{"compound": "beta-AuTi3", "method": "r2SCAN+rVV10", "formation energy per atom [eV atom⁻¹]": -0.39}
{"compound": "Ni2Mo3O8", "space_group": "P63mc", "method": "BEEF-vdW", "formation energy per atom [eV atom⁻¹]": -1.53}
{"compound": "half-Heusler NiDySb", "method": "vdW-DF3-opt2", "formation energy per atom [eV atom⁻¹]": -0.94}
{"compound": "monoclinic Mo3Bi2O12", "space_group": "P21/c, No. 14", "method": "DFT-PBEsol", "formation energy per atom [eV atom⁻¹]": -1.82}
{"compound": "hexagonal Cs3As", "space_group": "P63cm, No. 185", "method": "vdW-DF2", "formation energy per atom [eV atom⁻¹]": -0.40}
{"compound": "Cu2MnAl Heusler alloy", "space_group": "Fm-3m", "method": "optB88-vdW", "formation energy per atom [eV atom⁻¹]": -0.12}
{"compound": "KSb", "space_group": "P21/c", "method": "r2SCAN+D3", "formation energy per atom [eV atom⁻¹]": -0.58, "measured": "formation enthalpy = -83 kJ/mol (298 K, thermochemical tables)"}
{"compound": "wurtzite-stannite CdCu2SiS4", "method": "r2SCAN-L", "formation energy per atom [eV atom⁻¹]": -0.60}
{"compound": "defect chalcopyrite In2HgTe4", "space_group": "I-4, No. 82", "method": "BLYP", "formation energy per atom [eV atom⁻¹]": -0.31}
{"compound": "rock-salt EuS", "space_group": "Fm-3m", "method": "vdW-DF-cx", "formation energy per atom [eV atom⁻¹]": -2.31, "measured": "formation enthalpy = -106.7 kcal/mol (298 K)"}
{"compound": "CsCl-type LaAg", "space_group": "Pm-3m", "method": "DFT-PBEsol", "formation energy per atom [eV atom⁻¹]": -0.23}
{"compound": "orthorhombic Ca10Ge16B6O51", "space_group": "Pba2, No. 32", "method": "PBE+D3", "formation energy per atom [eV atom⁻¹]": -2.29}
{"compound": "cubic CdO", "space_group": "Fm-3m, No. 225", "method": "DFT-r2SCAN", "formation energy per atom [eV atom⁻¹]": -1.25, "measured": "formation enthalpy = -258.2 kJ/mol (monteponite)"}
{"compound": "A15 Zr3Au", "space_group": "Pm-3n", "method": "revTPSS", "formation energy per atom [eV atom⁻¹]": -0.36}
{"compound": "orthorhombic CuYb2BaO5", "space_group": "Pnma, No. 62", "method": "r2SCAN+rVV10", "formation energy per atom [eV atom⁻¹]": -2.84}
{"compound": "LaRh", "space_group": "Cmcm", "method": "r2SCAN0", "formation energy per atom [eV atom⁻¹]": -0.97, "measured": "formation enthalpy = -113 kJ/mol (298 K, high temperature calorimetry)"}